formula & space group & system & measured & theory & remark & result \\
\hline
TiSiN$_2$O & Cc, monoclinic & neutral lithium in an interstitial position, cell size N$_{atoms}$ = 30 & - & PBE & - & net μ$_{spin}$ per cell 1 μ_B; largest local spin magnetic moment μ$_{spin}$ 0.294 μ_B \\
K3Na2Cl5 & Immm & - & - & PBEsol & - & m$_h$* (harmonic average over directions) 1.820 mₑ; Voigt–Reuss–Hill shear modulus 11.21 GPa; VRH-averaged elastic modulus E 28.56 GPa \\
Ge$_5$Si$_7$ & R3, rhombohedral & tin-for-germanium substitution (site 5 of 5), 1/10 substitution & - & PBEsol & - & lattice parameter along the a axis 6.796 Å; length of lattice vector c 19.43 Å; average of the 4 shortest interatomic distances from the doping site 2.557 Å; ΔV$_{atom}$/V$_{atom}$ 1.899 % \\
MnP-type nickel monosilicide(001) surface & - & t$_{film}$ = 11.1 Å & - & PBEsol & - & surface energy σ 2.18 J m-2 \\
TlCsClI & P4mm, tetragonal & - & - & r2SCAN+D3(BJ) & doubtful & m$_h$* (harmonic average over directions) 0.495 mₑ \\
In5GaSe6 & Cm & - & - & PET-OMAD-S+D3(BJ) (machine-learned potential) & without LO-TO splitting & highest Γ-point phonon frequency 258 cm-1 \\
orthorhombic ZnGeN2 & Pna21 & (100) surface, 13.6 Å film & - & PBEsol & - & E$_{vac}$ − E$_{VBM}$ 5.52 eV \\
1T-SnSe2 & P-3m1 & sheet, 2 layers & - & PBE+D3(BJ) & - & m$_e$* 0.31 mₑ \\
rock-salt magnesium sulfide(001) surface & - & t$_{film}$ = 7.8 Å & - & PET-OMAD-S (machine-learned potential) & - & surface energy σ 0.47 J m-2 \\
Si & Ia-3 & Al substituting for Si, 1 in 32 & - & MS2 & doubtful: it includes the strain energy of another functional's geometry & substitutional energy 0.59 eV \\
GaInCu$_2$O$_4$ & P-3m1, trigonal & - & - & PBE & - & cell volume per atom 12.9 Å³/atom \\
CdI2-type titanium ditelluride & - & two-dimensional (2D) nanosheet, thickness of 3 layers & TiTe2 (1T-CdI2 type, P-3m1): work function 5.5 eV ((001) face, very-low-energy electron diffraction) & optB86b-vdW & - & E$_{vac}$ − E$_F$ 5.07 eV \\